MgSc2Ir (P4/mmm), +0.5% biaxial strain in the (110) plane; vdW-DF-C09; density of states within about 0.2 eV of the Fermi level 0.610 states/eV per atom; mean Fermi velocity 3.950 10⁵ m/s; energy relative to the unstrained cell 0.350 meV/atom; mean in-plane stress, positive in tension 0.553 GPa
MnNi₅ (Cmmm); SevenNet-l3i5 (machine-learned potential); formation energy -0.1 eV per atom
Ca₂GeP₂ (Cmc2₁); AK13; hole mass (harmonic mean over directions) 0.461 m_e
C₇H₈O₂Te (P1̄), -1.5% uniaxial strain along [010]; HSEsol; computed band gap 2.9 eV
CuGaSe₃Zn (P1), Cm order with 71% unlike pairs; r2SCAN meta-GGA; volume 22 Å³ per atom
GdNaS₂ (R3̄m); GGA-PBEsol; magnetic moment 1.8 μB per atom; vs experiment: saturation moment per atom = 1.8 μB (powder, 0.5 K, SQUID magnetometry)
Ba₃IrO₆ (C2/m), +1.2% biaxial strain in the (010) plane; HSE06 hybrid DFT; volume 17 Å³ per atom
Hf2V3Rh (R-3m), -1% biaxial strain in the (0001) plane; OFR2; density of states within about 0.2 eV of the Fermi level 0.649 states/eV per atom
AgCu (P4/mmm); WC; density of states within about 0.2 eV of the Fermi level 0.285 states/eV per atom
Al₃PtTaTi (P3̄m1), P-3m1 order with 25% unlike pairs; r2SCAN meta-GGA; density of states within about 0.4 eV of the Fermi level 0.626 states/eV per atom; energy relative to the P63mc order -11.37 meV/atom
CaCu₄MgO₆ (Pmm2); PET-OMat-S (machine-learned potential); bulk modulus 83 GPa
HgBrI (Cmc21); MACE-MPA-0+D3(BJ) (machine-learned potential); volume 36 Å³ per atom
BaBi2Sc2O7 (R32); GGA-PBEsol; computed smallest direct gap 3.642 eV
CaO₄Y₂ (Fd3̄m); r2SCAN meta-GGA; formation energy -3.6 eV per atom
Al₄AsN₂Sb (P3m1), at 15 GPa; GGA-PBEsol; volume 14 Å³ per atom
AlInO₇Zn₄ (P6₃/mmc), -0.8% uniaxial strain along [1-100]; GGA-PBEsol; volume 11 Å³ per atom